Calculated properties

Calculations on YAlO3 in R-3c with DFT (PBE) yield a mean electronic relative permittivity of 4.238, a long-wavelength refractive index (mean over directions) of 2.059 and a birefringence (extraordinary less ordinary index) of -0.046. Experimentally, YAlO3 (Pnma) has a refractive index of 1.95 (298 K, Ce-activated) and a size of the birefringence of 0.017 (single crystal, at 589 nm). Experimentally, YAlO3 (orthorhombic distorted perovskite (Pbnm), Pnma) has an electronic permittivity of 3.7 (single crystal, along c, 300 K, spectroscopic ellipsometry).
Calculations on a 2D form of 3R-WS2 in R3m (4 layers) with PBE0@PBE (remark: doubtful) yield an electron affinity of 3.30 eV.
With HSE06 hybrid DFT, we obtain for trigonal NbLiO3(11-20) (10.3 Å film) a calculated band gap of 4.49 eV. Experimentally, bulk NbLiO3 (R3c) has an optical gap of 3.8 eV (single crystal, approximate, absorption edge at 330 nm).
Calculations on wurtzite InN with HSEsol yield a calculated band gap of 0.65 eV. Experimentally, it has a band gap of 0.7 eV (photoluminescence).
With PBE+D3(BJ), we obtain for a 2D form of NbFeSe4 in Cm (5 layers) (remark: doubtful) a work function of 4.74 eV.
With r2SCAN+D3(BJ), we obtain for the neutral N vacancy (site 6 of 6) in Al2GaN3 in Cm (24-atom cell, from the pure elements) (remark: doubtful: it includes the strain energy of another functional's geometry) a formation energy of 6.08 eV.
With r2SCAN meta-GGA, we obtain for a thin (0001)-oriented layer of Al2O3 (about 11 Å thick, with In for the outermost Al) an electron affinity of 2.15 eV.
Calculations on a neutral native N interstitial in Nb3WTa2C3N3 in P31m (36-atom cell) with DFT (PBEsol) yield a density of states within about 0.4 eV of the Fermi level of 0.314 states/eV per atom.
With DFT-LDA, we obtain for ordered Al0.75Ga0.25P0.5As0.5 in Fmm2 a volume of 21.1 Å³/atom.
Calculations on alpha′-Ag3In in Pm-3m with PW91 (remark: doubtful) yield a density of states within about 0.2 eV of the Fermi level of 0.316 states/eV per atom.
With DFT (PBEsol), we obtain for IrRu in R-3m a volume of 13.7 Å³/atom.
Calculations on neutral H in an interstitial position in TaGaBa2O6 in P4/mmm (30-atom cell, from the pure elements) with MACE-MPA-0+D3(BJ) (machine-learned potential) yield a formation energy of 0.16 eV.
Calculations on Fe3W2MoGe2 in Pmmm with DFT (PBE) yield a density of states within about 0.4 eV of the Fermi level of 0.835 states/eV per atom, a spin polarisation near the Fermi level of -20.48 % and a largest spin moment on one atom of 2.266 μB.
Calculations on Zn6TeS2Se3 in C2 with DFT (PBEsol) yield a formation energy of -0.65 eV/atom.
Calculations on a substitutional Al impurity at the Te site (3-fold site) in Te6O11Br2 in Cmcm (1 in 12) with r2SCAN+D3(BJ) yield a substitution energy of -2.47 eV.
Calculations on NiFeB2(010) in Pmn21 (15.6 Å film) with DFT (PBE) (remark: doubtful) yield a mean distance to the nearest neighbour of 1.953 Å, a distance between the film's outermost nuclei of 14.46 Å and a shortest distance between two atoms of 1.799 Å.
Calculations on Mo4S5Se3 in P3m1 with DFT-LDA yield a calculated widest gap near the Fermi level of 0.263 eV and a calculated gap between filled and empty levels of 0.263 eV.
Calculations on periclase (MgO) with DFT (PBEsol) yield a lattice constant a of 4.210 Å. Experiment gives it a = 4.211 Å (rock salt).
Calculations on Pb4PdFe in I422 with DFT (PBEsol) yield a calculated band gap of 0.00 eV.
With DFT (PBE), we obtain for W2AlSi3 in P4mm a density of states within about 0.2 eV of the Fermi level of 0.347 states/eV per atom.
Calculations on zinc-blende BP(110) (8.0 Å film) with DFT (PBE) yield an electron affinity of 5.12 eV.
With r2SCAN meta-GGA, we obtain for a neutral O interstitial in TiVO4 in Pc (36-atom cell) a density of states within about 0.4 eV of the Fermi level of 0.163 states/eV per atom, a spin polarisation near the Fermi level of 99.12 %, a net spin moment of the cell of 6 μB and a largest spin moment on one atom of 0.924 μB.
With PBE+D3(BJ), we obtain for HgZn7Se4S4 in Pm a calculated band gap of 1.04 eV.
With DFT (PBEsol), we obtain for Sn substituting for Sc in ScBiO3 in R3c (1 in 6) a lattice constant a of 5.741 Å, a lattice constant c of 14.29 Å, a mean distance from the doped site to its 6 nearest neighbours of 2.096 Å and a change in volume per atom of 0.620 %.